Computed values

Experiment gives SrO (Fm-3m) a volume of 14.99 Å³/atom (diffraction). At the GGA-PBEsol level, SrO in P63mc shows an atomic volume of 21.2 Å^3/atom.
According to PET-OMat-S (machine-learned potential), Au2Al in Cmc21, #36 has an atomic volume of 17.5 Å^3/atom.